CaGeN2 [I-42d] by r2SCAN+rVV10 → bulk modulus K 129 GPa
Al1 B2 V3 [Pmmn, No. 59] by DFT-r2SCAN → bulk modulus K 199 GPa
Al1 Cd1 Lu1 [P-6m2, No. 187] by DFT-r2SCAN → bulk modulus K 73 GPa
Ga3 Ni4 Rh2 Ta3 [I4/mmm, No. 139] by DFT-r2SCAN → bulk modulus K 222 GPa
Cl1 P8 [C2/m, No. 12] by r2SCAN+rVV10 → bulk modulus K 30 GPa
HoOI [P4/nmm] by r2SCAN+rVV10 → bulk modulus K 39 GPa
Y2Pt2Pb [P4/mbm] by DFT-r2SCAN → bulk modulus K 103 GPa
NaAlH4 [P-1] by DFT-PBE → bulk modulus K 4 GPa
Os3 Re1 Th2 [R-3m, No. 166] by DFT-r2SCAN → bulk modulus K 213 GPa
rock-salt NdN by DFT-PBE → bulk modulus K 138 GPa; vs measured: bulk modulus = 146 GPa (high-pressure powder X-ray diffraction)
Cu2 O2 Pb1 [C2/c, No. 15] by r2SCAN+rVV10 → bulk modulus K 64 GPa
nitratine (NaNO3) [R-3c] by DFT-r2SCAN → bulk modulus K 33 GPa; vs measured: bulk modulus = 26.7 GPa